Calculated properties

formula & space group & case & theory & remark & result & observed \\
\hline
MnPd9Ag2 & P4/mmm & Fe substituting for Pd (site 1 of 4), 1 in 18 & DFT-PBEsol & - & substitution energy 0.34 eV & - \\
Sc2Zn & I4/mmm & (100) surface, 9.8 Å film & HISS & doubtful: it includes the strain energy of another functional's geometry & surface formation energy 1.44 J m⁻² & - \\
Mg₂Mn₂Te₃Se & Fmm2, no. 42 & - & CAM-B3LYP & not the ground state & magnetic moment 1.25 μB/atom & - \\
SrCa₂Zn₂ intermetallic & P4/mbm, no. 127 & - & PET-OMAD-S (machine-learned potential) & doubtful: it relaxed to a cell whose proportions differ from the given one's by over 8% & bulk modulus K 27 GPa & - \\
Ru3CoAl4 & I4/mmm & (100) surface, 4.2 Å film & vdW-DF-cx & - & magnetic moment 0.25 μB/atom & - \\
Ca₅Ag intermetallic & P4/mmm, no. 123 & (110)-oriented surface, d_slab = 5.3 Å & DFT (LDA) & - & density of states within about 0.2 eV of the Fermi energy 0.701 states/eV per atom & - \\
IrCoAl₂ intermetallic & P4/mmm, no. 123 & (110)-oriented surface, d_slab = 8.3 Å & DFT-PBEsol & - & magnetic moment 0.00 μB/atom & - \\
Ir₂Ni intermetallic & - & slab model of the (001) surface, t_film ≈ 12 Å, surface ∥ parent {110}_cubic, outermost Ir → Pd & DFT-PBEsol & - & calculated Eg 0.00 eV & - \\
Sc₂Zr₂SeS₅ & Pm, no. 6 & - & DFT-HSE06 & - & mean atomic volume 22.2 A^3/atom & - \\
CdI2-type VBr2 & P-3m1 & sheet, 1 layer & LAK & not the ground state & largest single-site spin moment (m_max) 2.692 Bohr magnetons & - \\
tantalum selenide TaSe₂ & C2/m, no. 12 & - & HSE06+D3(BJ) & - & mean atomic volume 20.4 A^3/atom & TaSe2 (P63/mmc): volume 21.75 Å³/atom (diffraction) \\
MoSSe & Pmma, no. 51 & neutral S antisite on the Se site, 24-atom simulation cell & PBEsol+DMFT & - & largest long-lived d-shell local moment in the paramagnetic state 0.083 Bohr magnetons; largest instantaneous d-shell magnetic moment 1.743 Bohr magnetons & - \\
BaMg2PtAu & I4mm & - & DFT-PBEsol & - & lowest zone-centre optic mode frequency (negative when imaginary) 73.31 1/cm & - \\
Ir₃Co₄Pt intermetallic & P4mm, no. 99 & - & DFT-r2SCAN & - & density of states within about 0.4 eV of the Fermi energy 1.083 states/eV per atom; degree of spin polarisation around EF -26.04 %; largest single-site spin moment (m_max) 2.094 Bohr magnetons & - \\
In₃AlP₂Sb₂ & Pm, no. 6 & Sn-on-In substitution (site 3 of 3), 1 out of 12 & EV93 & - & calculated largest energy gap near the Fermi level 0.268 eV; calculated energy gap between occupied and unoccupied states 0.000 eV & - \\
Cs₂In₂As₂O & C2/m, no. 12 & Se-on-As substitution, 1 out of 8 & r2SCAN+SOC & - & calculated largest energy gap near the Fermi level 1.049 eV; calculated energy gap between occupied and unoccupied states 0.000 eV & - \\